DFT results

Formula; Space group; Case; Functional; Remark; Computed band gap [eV]; measured
tetragonal Y4Ga2N; No. 139; -; HSE06 hybrid DFT; -; 0.00; -
tetragonal Ru2HfGe2; No. 139; -; HSE06 hybrid DFT; -; 0.00; -
tetragonal MgLaNO; No. 123; -; DFT-LDA; doubtful: the gap is so narrow that the bands may be crossed or inverted; 0.05; -
TiTa7; P4/mmm; -; HISS; -; 0.00; -
tetragonal TaNbWZn; No. 139; -; DFT (PBEsol); -; 0.00; -
orthorhombic AgCNS; No. 58; -; GW (G0W0 from HSE06); -; 4.23; AgCNS (C2/c): band gap = 3.4 eV (powder, nanostructure, diffuse reflectance)
monoclinic Na3YP2O8; No. 12; -; M08-SO; -; 9.38; -
monoclinic Cs2KCo3Se6; No. 12; -; HSE06 hybrid DFT; -; 1.59; -
tetragonal Ba2SeTe; No. 123; -; revPBE0; -; 3.27; -
orthorhombic ZrSe; No. 62; in the TiSe lattice; r²SCAN+D3(BJ)-ATM+SOC; -; 0.00; -
tetragonal TaPt8; No. 139; under uniaxial strain of -1.6% in the [100] direction; r2SCAN meta-GGA; -; 0.00; -
monoclinic AuZrAsO5; No. 15; -; HSE06 hybrid DFT; -; 3.38; -
orthorhombic HfIn3; No. 69; -; rev-vdW-DF2; -; 0.00; -
TiGeO4; I-4m2; +2% biaxial strain in the (001) plane, other dimensions held; HLE17; -; 2.31; -
YScSn2; Amm2; -; MS-B86bl; -; 0.00; -
rhombohedral YFClI; No. 160; -; HISS; -; 4.17; -
LaAsS2; P1; on the lattice of ScAsS2; HSE06 hybrid DFT; -; 0.25; -
YAgOS; R-3m; -; GAM; -; 1.19; -
orthorhombic Zn4Se3Te; No. 25; [100]–[001] shear strain: +1.8%; TASK; -; 2.24; -
cubic Rb3AuO; No. 221; in the K3AuO lattice; HSE06 hybrid DFT; -; 0.82; -
rhombohedral BaGa; No. 166; +3% strain along [11-20], no Poisson relaxation; HSE06 hybrid DFT; -; 0.00; -
triclinic Cs2Sb2STe2Se; No. 1; in the Rb2Sb2STe2Se lattice; HSE06 hybrid DFT; -; 1.91; -
tetragonal Ti2VSi2; No. 127; under uniaxial strain of +0.5% in the [110] direction; MS2; -; 0.00; -
tetragonal Sc3Ni2Zn; No. 123; under biaxial strain of +2.4% in the (100) plane; HSE06 hybrid DFT; -; 0.00; -